First-principles data

Within RPBE, rock-salt PbSe (space group Fm-3m, no. 225) (+2% biaxial strain in the (111) plane) is found to have a mean atomic volume of 31.7 Å3/atom. In experiments on unstrained PbSe (Fm-3m), the volume is 28.67 Å³/atom (298 K, diffraction).
PdAg3Au2Sn2 (space group Pm, no. 6) was studied in DFT-PBE, where its mean atomic volume equals 18.8 Å3/atom.
L10 NiFe (space group P4/mmm) (-1.2% biaxial strain in the (001) plane) was studied in MACE-MPA-0 (machine-learned potential), where its mean atomic volume equals 11.2 Å3/atom. Measurements on unstrained NiFe (P4/mmm) find a volume of 11.49 Å³/atom (diffraction).
Al3PAs2 (space group Imm2, no. 44) was studied in WC, where its mean atomic volume equals 22.1 Å3/atom.
YCdInO4 (space group R3m, no. 160) was studied in SevenNet-0 (machine-learned potential), where its mean atomic volume equals 15.6 Å3/atom.
TaNb3N4 (space group P-6m2) (-1.6% uniaxial strain along [11-20]) was studied in PET-MAD-S 1.6 (machine-learned potential), where its mean atomic volume equals 10.6 Å3/atom.
4H-SiC (space group P63mc) was studied in DFT-PBE, where its mean atomic volume equals 10.5 Å3/atom. Measurements on SiC (24-layer polytype, R3m) find a volume of 10.37 Å³/atom (diffraction).
SiGe (space group P-3m1) (+1.6% biaxial strain in the (11-20) plane) was studied in Tersoff (force field), where its mean atomic volume equals 21.8 Å3/atom.
Within PET-OMAD-S (machine-learned potential), TiMo3C4 (space group C2/m) (+0.5% biaxial strain in the (001) plane) is found to have a mean atomic volume of 10.1 Å3/atom.
Within DFT-PBE, FeTi (space group Pm-3m) is found to have a mean atomic volume of 12.9 Å3/atom. As measured, FeTi (Pm-3m) has a volume of 13.18 Å³/atom (diffraction).
Within DFT-PBE, TiN is found to have a mean atomic volume of 9.6 Å3/atom. As measured, it has a volume of 9.51 Å³/atom (diffraction).
Within DFT-PBE, wurtzite GaN (space group P63mc) (at 3 GPa) is found to have a mean atomic volume of 11.6 Å3/atom. In the lab, GaN (P63mc) at ambient pressure shows a volume of 11.52 Å³/atom (diffraction).